Compound, Space group, Case, experiment, Functional, Remark, Result
Ga5PAs2Sb2, R3m, -, -, r²SCAN, -, cell volume per atom 24.6 Å³ per atom
halite (NaCl), -, "neutral Li in an interstitial position (Li(i)), 32-atom simulation cell, Na-rich chemical potentials", -, r²SCAN+rVV10, doubtful: it includes the strain energy of another functional's geometry, defect formation energy 2.23 eV
orthorhombic Ba3ZrTi2O9, Cmm2, "F replacing O (FO) (next to 2 Ti), sublattice concentration 1/18", -, AM05, doubtful: it includes the strain energy of another functional's geometry, ΔE_sub -0.17 eV
rhombohedral LaYScAlO6, R3, -, -, GGA-PBE, -, lattice constant a 5.563 angstrom; lattice constant c 13.48 angstrom
BiInS3, -, "Sn substituting for In in a sheet, 1 in 7", -, DFT-LDA, doubtful, electron affinity (EA) 5.36 eV
triclinic Li4SiGe3O10, P1, -, -, DFT-LDA, -, Li2Si2O5–Li2Ge2O5 mixing energy (Ccc2 endmembers as reference) 2.851 meV per atom
(010) monoclinic NaY2ScS4 surface, C2/m, 9.7 Å slab, -, r²SCAN, -, mean density of states in a window of roughly ±0.2 eV centred on E_F 0.412 states/eV per atom
cubic AlSb, -, -, volume = 28.86 Å³/atom (diffraction), GGA-PBEsol, -, cell volume per atom 29.3 Å³ per atom
(100) orthorhombic ordered ZnSe0.5Te0.5 surface, Pmn2_1, 4.1 Å slab, -, GGA-PBEsol, -, electron affinity (EA) 3.04 eV
hexagonal BN, P-6m2, "two-dimensional structure, 4-layer slab", -, rev-vdW-DF2, -, energy of cleavage 0.39 J/m2
tetragonal WGe2, I4/mmm, -, -, GGA-PBEsol, -, cell volume per atom 14.9 Å³ per atom
trigonal SiC, P3m1, -, SiC (R3m): volume = 10.35 Å³/atom (diffraction), Tersoff (force field), -, cell volume per atom 10.5 Å³ per atom
monoclinic Na2AlInSi4O12, C2, "Li replacing Na (LiNa) (site 2 of 2), sublattice concentration 1/4", -, GGA-PBE, -, ΔE_sub -0.16 eV
(11-20) rhombohedral NaYO2 surface, R-3m, 3.4 Å slab, -, DFT-LDA, -, calculated E_g (direct) 2.668 eV
(010) orthorhombic Ga2AlAs2Sb surface, Imm2, 10.3 Å slab, -, HSEsol, -, calculated VBM–CBM gap 1.07 eV
V2AlC MAX phase, P63/mmc, -, "a = 2.918 Å (powder, X-ray diffraction)", r²SCAN, -, lattice constant a 2.885 angstrom; lattice constant c 13.12 angstrom
zinc-blende CdS, F-43m, -, volume = 24.81 Å³/atom (diffraction), PET-MAD-S 1.6 (machine-learned potential), -, cell volume per atom 25.4 Å³ per atom
hexagonal Li3As, P6/mmm, -, "Li3As (P63/mmc): formation enthalpy = -340 kJ/mol, or -0.881 eV/atom", GGA-PBEsol, doubtful: it includes the strain energy of another functional's geometry, E_f -0.58 eV atom⁻¹
monoclinic ordered W0.5Mo0.5S2, Cm, -, "W0.5Mo0.5S2 (alloy, 2H, P63/mmc): smallest direct gap = 1.94 eV (80 K, reflectance spectroscopy)", GLLB-SC, -, calculated E_g (direct) 1.858 eV
(100) orthorhombic AlB2N2P surface, Imm2, 6.7 Å slab, -, GGA-PBEsol, -, average distance from each atom to its closest neighbor 1.661 angstrom; z_max − z_min of the slab's atomic positions 6.439 angstrom; shortest interatomic distance 1.512 angstrom
(010) C54 TiGe2 surface, -, 8.5 Å slab, -, GGA-PBEsol, -, specific surface energy 1.55 J/m2
SnSi6Ge7, C2, "B substituting for Si (site 3 of 3), 16.7% B", -, GFN1-xTB (tight binding), -, calculated width of the largest electronic gap close to E_F 0.289 eV; calculated highest occupied to lowest unoccupied eigenvalue gap 0.000 eV
rock-salt YN, Fm-3m, -, -, WC, -, "speed of sound (longitudinal, polycrystalline) 7.577 km s⁻¹; v_t (polycrystal) 4.642 km s⁻¹; Debye characteristic temperature from elastic data 626.7 K"
tetragonal Na6SbPS8, P-4, -, -, GGA-PBE, -, electron effective mass m* 0.58 m_e